DFT results

Task: estimate the DFT-r2SCAN result for NaInSe2 in P-6m2.
Answer: V/N 26 Å3/atom
As measured, NaInSe2 (R-3m) has a volume of 23.79 Å³/atom (diffraction).

Q: What does HSE12+SOC give for Nb5V in Cmmm (remark: doubtful: it relaxed to a cell whose proportions differ from the given one's by over 8%)?
A: The V/N is 17 Å3/atom.

Task: estimate the DFT-r2SCAN result for ordered Cd0.5Hg0.5Se0.5Te0.5 in P3m1.
Answer: V/N 32 Å3/atom

Task: estimate the MACE-MPA-0 (machine-learned potential) result for Cd3ZnSTe3 in R3m.
Answer: V/N 32 Å3/atom

Q: What does DFT-PBEsol give for Hg3SSe2 in Cc?
A: The V/N is 28 Å3/atom.

Q: What does DFT-r2SCAN give for ordered Hg0.25Zn0.75Se0.5Te0.5 in P3m1 (under uniaxial strain of +1.5% in the [11-20] direction)?
A: The V/N is 27 Å3/atom.

Q: What does r²SCAN+D3(BJ) give for NaInO2 in I-42d (remark: doubtful: it relaxed to a cell whose proportions differ from the given one's by over 8%)?
A: The V/N is 15 Å3/atom.

Q: What does r²SCAN+D3(BJ) give for YMnSi in P4/nmm?
A: The V/N is 18 Å3/atom.

Task: estimate the DFT-r2SCAN result for RbInS2 in I4/mcm.
Answer: V/N 28 Å3/atom
As measured, RbInS2 (C2/c) has a volume of 29.33 Å³/atom (diffraction).

Task: estimate the HSEsol result for PbV2O6 in C2/m.
Answer: V/N 15 Å3/atom

Q: What does DFT-r2SCAN give for Cu4Zn2Sn2Se7S in P1 (at 3 GPa)?
A: The V/N is 22 Å3/atom.

Q: What does SCAN+rVV10 give for ordered Mg0.75Zn0.25O in Pmmm (P = 12 GPa)?
A: The V/N is 9 Å3/atom.

Task: estimate the GFN1-xTB (tight binding) result for TiSi3C4 in Amm2 (+2% biaxial strain in the (001) plane).
Answer: V/N 12 Å3/atom

Task: estimate the PET-OMat-S (machine-learned potential) result for HfV2In4 in I4/mmm.
Answer: V/N 20 Å3/atom

Task: estimate the DFT-PBEsol result for Au5Ag in Cmmm (+1% uniaxial strain along [010]).
Answer: V/N 17 Å3/atom

Task: estimate the PET-OMat-S (machine-learned potential) result for Cr4Ir3Rh in I4/mmm.
Answer: V/N 13 Å3/atom